Ti2MoS4Se2 (Cm) by r2SCAN+D3(BJ) -> volume 19 Å³/atom
Ni7Cu2 (P-31m), under 8 GPa by PET-OMat-S (machine-learned potential) -> volume 11 Å³/atom
Ba2HfNbO6 (Fm-3m), under biaxial strain of +3% in the (111) plane by PBEsol -> volume 14 Å³/atom
As2S3 (Pnma) by rev-vdW-DF2 -> volume 21 Å³/atom; vs experimental value: As2S3 (P21/c): volume = 23.38 Å³/atom (diffraction)
NaSrTiBiO6 (F-43m) by WC -> volume 13 Å³/atom
ordered Mg0.5Hg0.25Zn0.25Se0.75S0.25 (Cm), under 4.5 GPa by r2SCAN -> volume 23 Å³/atom
La2Cu3ZnSn4 (P-4m2) by PET-OMat-S (machine-learned potential) -> volume 22 Å³/atom
La3Y2AlO9 (P3m1) by r2SCAN -> volume 14 Å³/atom